DFT results

crystal, symmetry, case, theory, result, experimental value
monoclinic Ni6PtCoSi8, Pm, -2% biaxial strain in the (001) plane, r²SCAN, lattice constant a 5.561 Å; lattice constant b 3.300 Å; lattice constant c 10.50 Å; density 7.162 g/cm³; mean distance to the nearest neighbour 2.267 Å; shortest distance from Ni to its first shell of neighbours 2.247 Å, -
nevskite (bismuth monoselenide), -, -, r2SCAN+D3(BJ), lattice constant a 4.214 Å; lattice constant c 23.39 Å; density 7.976 g/cm³; mean distance to the nearest neighbour 2.923 Å; shortest distance from Se to its first shell of neighbours 2.858 Å; longest distance from Se to its first shell of neighbours 3.096 Å, "a = 5.99 Å (298 K), density 8.31 g/cm³ (nevskite)"
SiBr4, I-43m, at 1 GPa, HSE06+D3, lattice constant a 7.115 Å; density 3.206 g/cm³; mean distance to the nearest neighbour 2.182 Å; shortest distance from Si to its first shell of neighbours 2.182 Å; longest distance from Si to its first shell of neighbours 2.182 Å, "SiBr4 (phase not stated) at ambient pressure: density 3.292 g/cm³ (194 K, solid)"
tetragonal ZrLa2N2Se2, I4/mmm, -, HSE06, lattice constant a 4.280 Å; lattice constant c 15.36 Å; density 6.549 g/cm³; mean distance to the nearest neighbour 2.490 Å, -
RhIn3, P42/mnm, at 4 GPa, r²SCAN, lattice constant a 6.964 Å; lattice constant c 7.045 Å; density 8.698 g/cm³; mean distance to the nearest neighbour 2.631 Å; shortest distance from Rh to another atom 2.629 Å, "RhIn3 (P42/mnm) at ambient pressure: a = 6.983, c = 7.111 Å (single crystal, single-crystal XRD)"
monoclinic ZnHgMg2S4, Cm, -1.5% biaxial strain in the (010) plane, HSE06, lattice constant a 13.02 Å; lattice constant b 4.056 Å; lattice constant c 6.864 Å; density 4.119 g/cm³; mean distance to the nearest neighbour 2.398 Å; shortest distance from Zn to its first shell of neighbours 2.332 Å, -
tetragonal Co2RuMgC, P4/mmm, +3% biaxial strain in the (001) plane, PBEsol, lattice constant a 3.888 Å; lattice constant c 3.927 Å; density 7.139 g/cm³; mean distance to the nearest neighbour 2.109 Å; shortest distance from Ru to its first shell of neighbours 1.964 Å; longest distance from Ru to its first shell of neighbours 1.964 Å, -
triclinic SiO2 (silica), P1, -1% uniaxial strain along [100], HSE06, lattice constant a 4.876 Å; lattice constant b 7.110 Å; lattice constant c 7.111 Å; density 1.953 g/cm³; mean distance to the nearest neighbour 1.610 Å; shortest distance from Si to its first shell of neighbours 1.600 Å, "unstrained SiO2 (α-tridymite, triclinic (pseudo-orthorhombic), P1): density 2.281 g/cm³"
monoclinic GaIn5N2As4, Cm, -, r²SCAN, lattice constant a 20.87 Å; lattice constant b 3.966 Å; lattice constant c 7.015 Å; density 5.895 g/cm³; mean distance to the nearest neighbour 2.329 Å; β of the conventional cell 109.5 °, -
NbSn2Se2S4, C2/m, +0.75% biaxial strain in the (001) plane, r2SCAN+D3(BJ), lattice constant a 13.72 Å; lattice constant b 3.624 Å; lattice constant c 8.824 Å; density 4.803 g/cm³; mean distance to the nearest neighbour 2.545 Å; shortest distance from S to its first shell of neighbours 2.513 Å, -
cubic Ag7LaO12, Im-3, -, r²SCAN, lattice constant a 7.863 Å; density 7.418 g/cm³; mean distance to the nearest neighbour 2.086 Å, -
hexagonal InCu3AuNi, P-6m2, -, r²SCAN, lattice constant a 4.328 Å; lattice constant c 5.204 Å; density 11.04 g/cm³; mean distance to the nearest neighbour 2.533 Å, -